Simulation summary

Task: estimate the PBEsol result for Mg3FeSi2O8 [Pmc21] (-1% biaxial strain in the (001) plane).
Answer: volume 10.4 Å³/atom

Task: estimate the SevenNet-l3i5 (machine-learned potential) result for Zr2Ni [I4/mcm].
Answer: volume 18.5 Å³/atom
As measured, it has a volume of 18.47 Å³/atom (diffraction).